Calculated properties

PBEsol+D3(BJ) run on As2Se3 (space group P21/c), sheet, 2 layers finished: electron affinity (EA) = 4.1 eV
HSE06@PBE run on BN (space group Fmm2), sheet, 2 layers finished: electron affinity (EA) = 1.1 eV [experiment: BN (cubic, F-43m): electron affinity = -0.3 eV]
vdW-DF2 run on K2HCl (space group R-3m), (11-20) surface, 8.6 Å film finished: electron affinity (EA) = 0.8 eV
r²SCAN+D3(BJ) run on Sn2GeSe6 (space group C2/m), sheet, 1 layer finished: electron affinity (EA) = 5.5 eV
DFT (LDA) run on cubic CsO4Cl(001) (space group F-43m, #216), 8.1 Å thick film finished: electron affinity (EA) = 1.8 eV
PBEsol+D3(BJ) run on BiSbSeTe2, 2D slab (remark: doubtful) finished: electron affinity (EA) = 4.6 eV
HSE06+D3(BJ)-ATM run on GaIn3As4(11-20) (space group R3m, #160), 8.6 Å thick film finished: electron affinity (EA) = 3.9 eV
DFT-PBEsol run on Ga5P4As (space group R3m), (11-20) surface, 7.8 Å film finished: electron affinity (EA) = 4.2 eV
HSE06@PBE run on HZO (HfZrO4) (space group Pmmn, #59), (100) facet, 5.4 Å thick film finished: electron affinity (EA) = 1.5 eV
PBE+D3(BJ) run on BiSb3S3Te3 (space group Cm, #8), 2D slab, 1L (remark: doubtful) finished: electron affinity (EA) = 4.0 eV
DFT-PBE run on CsCl-type cesium iodide(110), 13.2 Å thick film finished: electron affinity (EA) = 1.6 eV [experiment: CsI (Pm-3m): electron affinity = 0.1 eV]
DFT (LDA) run on Sn2S3Se (space group Pm, #6), 2D slab, 3L (remark: doubtful) finished: electron affinity (EA) = 5.7 eV
HSE03 run on CaBiS2F (space group P4/nmm, #129), 2D slab, 2L finished: electron affinity (EA) = 4.3 eV
rSCAN run on BeGeAs2(11-20) (space group P3m1, #156), 9.5 Å thick film finished: electron affinity (EA) = 4.8 eV
DFT (LDA) run on wurtzite magnesium oxide(10-10), 11.4 Å thick film finished: electron affinity (EA) = 2.9 eV [experiment: MgO (Fm-3m): electron affinity = 0.85 eV]
DFT (LDA) run on lanthanum yttrium oxide (LaYO3) (space group P-3m1, #164), (11-20) facet, 3.8 Å thick film finished: electron affinity (EA) = 1.8 eV
PBE+D3(BJ) run on CuPt-ordered InAlP2(11-20), 8.0 Å thick film finished: electron affinity (EA) = 4.1 eV
DFT-PBEsol run on BiGaO3(001) (space group C2/m, #12), 20.7 Å thick film finished: electron affinity (EA) = 3.3 eV
DFT (LDA) run on boron arsenide (BAs) (space group P3m1, #156), 2D slab, 3L finished: electron affinity (EA) = 4.5 eV
PBE+D3(BJ) run on Mg2Sn3O8(100) (space group C2/m, #12), 4.9 Å thick film finished: electron affinity (EA) = 3.3 eV
LAK run on HfO2 (space group P42/nmc), (100) surface, 5.3 Å film finished: electron affinity (EA) = 2.0 eV [experiment: HfO2 (phase not stated): electron affinity = 2.5 eV]
DFT-PBEsol run on GeSn2N4 (space group P21/m), (010) surface, 6.6 Å film finished: electron affinity (EA) = 5.5 eV
revPBE run on MoSSe (space group P-3m1), sheet, 2 layers finished: electron affinity (EA) = 4.4 eV
SCAN run on W3Se5S, sheet (remark: doubtful) finished: electron affinity (EA) = 3.4 eV
HSE06@PBE run on 2H-tungsten disulfide, 2D slab, 5L finished: electron affinity (EA) = 3.8 eV [experiment: WS2 (R3m): electron affinity = 3.62 eV (film, 1 layer, inverse photoemission with UPS)]
PBE+D3(BJ) run on YBi2SbS6 (space group Cm, #8), 2D slab, 1L (remark: doubtful) finished: electron affinity (EA) = 4.8 eV
r²SCAN+D3(BJ) run on wurtzite AlAs (space group P63mc), (10-10) surface, 7.0 Å film finished: electron affinity (EA) = 3.7 eV [experiment: AlAs (F-43m): electron affinity = 3.5 eV (approximate value)]
RPBE run on MgZn4Te5(11-20) (space group R3m, #160), 8.8 Å thick film finished: electron affinity (EA) = 3.1 eV
DFT-PBEsol run on calcium hydride fluoride (CaHF) (space group F-43m, #216), (110) facet, 5.7 Å thick film finished: electron affinity (EA) = 0.9 eV
HSE06@PBE run on HgAs2O6(11-20) (space group P-31m, #162), 5.0 Å thick film finished: electron affinity (EA) = 4.4 eV
DFT (LDA) run on Ga2PSb(11-20) (space group P3m1, #156), 8.1 Å thick film finished: electron affinity (EA) = 4.2 eV
RPBE run on InGa2Al2As5(010) (space group Imm2, #44), 8.1 Å thick film finished: electron affinity (EA) = 3.8 eV